DFT results

chalcopyrite CuAlS2 (I-42d), W substituting for Al, 1 in 8 | PBEsol+SOC | net spin magnetic moment per cell 0.951 μB | highest spin moment of any atom 0.575 μB | magnitude of the largest atomic orbital magnetic moment 0.027 μB
ScTaFe4 (F-43m) | DFT (PBEsol) | DOS near E<sub>F</sub> (about ±0.4 eV) 0.982 states/eV per atom | near-E<sub>F</sub> spin polarization -8.70 % | highest spin moment of any atom 1.698 μB [measured: ScTaFe4 (alloy, P63/mmc): ordered moment 0.38 μB (for Fe, 1.5 K, neutron powder diffraction)]
Cs<sub>2</sub>Tl<sub>3</sub>Cl<sub>5</sub> (C2/m, monoclinic) | HSE06 hybrid DFT | volume per atom 38.6 Å^3/atom
Co<sub>2</sub>Al<sub>2</sub>Si (P-3m1, trigonal), Cd substituting for Al, sublattice concentration 1/12 | r2SCAN meta-GGA | substitutional energy 1.93 eV